Q: What does GFN1-xTB (tight binding) give for Ga3AlN4 (R3m) (+0.8% uniaxial strain along [11-20])?
A: The min. optical phonon freq. at Γ (imag. as negative) is 74.31 cm^-1.

Experimentally, LaCo2P2 (I4/mmm) at ambient pressure has an ordered moment of 0.46 μB (single crystal, for Co, 2 K, spontaneous magnetisation per Co).
Task: estimate the LDA result for ThCr2Si2-type LaCo$_{2}$P$_{2}$ (under an applied pressure of 4 GPa).
Answer: density of states N(E) averaged over approximately E$_{F}$ ± 0.2 eV 0.820 states/eV per atom, spin polarization near E$_{F}$ 17.92 % and maximum local spin moment 0.411 μ_B

Q: What does r2SCAN give for Ag4Al3 (Immm)?
A: The a-axis lattice constant is 2.975 Å, the cell length b is 3.921 Å, the unit cell dimension c is 19.62 Å, the ρ is 7.436 g/cm^3, the mean NN distance is 2.751 Å and the average bond length from Ag to its 12 closest atoms is 2.859 Å.

Task: estimate the PBEsol result for Ba$_{2}$RuRhGe$_{2}$ (P$\bar{4}$m2) (ε_[100] = +1%, uniaxial) (remark: without LO-TO splitting).
Answer: highest Γ-point phonon frequency 256 cm^-1

Q: What does LDA+SOC give for Ga$_{2}$B$_{4}$As$_{3}$Sb$_{3}$ (P3m1) (ε$_{biax}$ = +2% in the (0001) plane)?
A: The computed E$_{gap}$ is 0.0 eV.

Task: estimate the AM05 result for Sc$_{2}$Te (P4/nmm).
Answer: elastic stiffness c33 60.37 GPa, elastic stiffness c44 47.35 GPa, ν$_{H}$ 0.254, polycrystalline P-wave velocity 4.660 km/s, transverse wave speed c$_{T}$ in a polycrystalline solid 2.675 km/s and elastic-constant Debye temperature T$_{D}$ 304.0 K

Q: What does HSE06 give for CaPtN (P42/mmc) (+4.5% biaxial strain in the (110) plane, other dimensions held)?
A: The min. optical phonon freq. at Γ (imag. as negative) is 46.66 cm^-1.

Task: estimate the r2SCAN result for K$_{3}$NaMoWO$_{8}$ (P3m1) (ε_[11$\bar{2}$0] = +0.5%, uniaxial).
Answer: energy relative to the unstrained structure 0.061 meV per atom and uniaxial stress (tension positive) 0.234 GPa